First-principles data

| compound | symmetry | method | remark | formation energy [eV per atom] | measured |
|---|---|---|---|---|---|
| orthorhombic Ti3Ru | Immm, #71 | GGA-PBEsol | - | -0.40 | - |
| HfSn2O6 | P-31m | SevenNet-l3i5 (machine-learned potential) | - | -2.20 | - |
| monoclinic Mg3VO4 | P2/c, #13 | r2SCAN+rVV10 | - | -2.83 | - |
| Ti3Nb3Au2 | R32 | rev-vdW-DF2 | doubtful: it includes the strain energy of another functional's geometry | -0.32 | - |
| LaIr2Al2 | I4/mmm | GGA-PBEsol | - | -0.77 | - |
| BaRh2Sn | R-3m | HSE | - | -0.60 | - |
| tetragonal double perovskite Sr2ZnWO6 | - | LDA | - | -2.84 | - |
| AuBiOTe | Cmme | SCAN | doubtful: it includes the strain energy of another functional's geometry | -0.54 | - |
| orthorhombic Sn2Si5C | Cmm2, #35 | PBEsol+D3 | - | 0.34 | - |
| orthorhombic K4H3Br | Pmmm, #47 | GGA-PBEsol | - | -0.59 | - |
| tetragonal CaAgZnSi2 | I-4m2, #119 | LDA | - | -0.36 | - |
| monoclinic KSnFI2 | P21/m, #11 | r²SCAN | doubtful: it includes the strain energy of another functional's geometry | -1.68 | - |
| trigonal TiMoSi3C5 | P3m1, #156 | PET-OMat-S (machine-learned potential) | - | 0.03 | - |
| Ti2Ru2NiCuAl2 | P-4m2 | SevenNet-l3i5 (machine-learned potential) | - | -0.63 | - |
| tetragonal LuBiV2O8 | I-4, #82 | r²SCAN | - | -2.67 | - |
| W2N | Pmmn | GGA-PBEsol | - | -0.27 | W2N (Fm-3m): formation enthalpy -71 kJ/mol (298 K) |
| Sn2GePb9 | P3m1 | HSE | - | 0.26 | - |
| triclinic LiAgHgSiSe3Te | P1, #1 | PET-OMat-S (machine-learned potential) | - | -0.44 | - |
| triclinic BeZnSn2P2As2 | P1, #1 | r²SCAN | - | -0.27 | - |
| orthorhombic PdPtSn2 | Pmn21, #31 | MACE-MPA-0 (machine-learned potential) | - | -0.54 | - |
| Ti2NiAl3 | R-3m | HSE | - | -0.50 | - |
| ScMoCr4 | F-43m | vdW-DF2 | doubtful: it includes the strain energy of another functional's geometry | 0.11 | - |
| orthorhombic Cs2CdSeS | Ima2, #46 | rev-vdW-DF2 | - | -1.09 | - |
| tetragonal FrCdI2Cl | P4/mmm, #123 | r²SCAN | - | -1.41 | - |
| tetragonal SrHg2Mg2 | I4/mmm, #139 | MACE-MPA-0 (machine-learned potential) | - | -0.36 | - |
| trigonal TiMoTaSe6 | P3m1, #156 | optB88-vdW | doubtful: it includes the strain energy of another functional's geometry | -0.78 | - |
| monoclinic MgP4 | P21/c, #14 | HSE | - | -0.39 | - |
| rhombohedral BaLuB2O6 | R-3, #148 | r²SCAN | - | -2.93 | - |
| Cr3Si-type Mo3Si | - | LDA | - | -0.38 | formation enthalpy -122 kJ/mol (molten-electrolyte EMF) |
| ScAu2Sn | P4/mmm | LDA | - | -0.58 | - |
| orthorhombic BaAl2Te2Se2 | Pnc2, #30 | r2SCAN+D4 | doubtful: it includes the strain energy of another functional's geometry | -1.27 | - |
| trigonal Ga3AlAs2N2 | P3m1, #156 | LDA | doubtful: it includes the strain energy of another functional's geometry | -0.24 | - |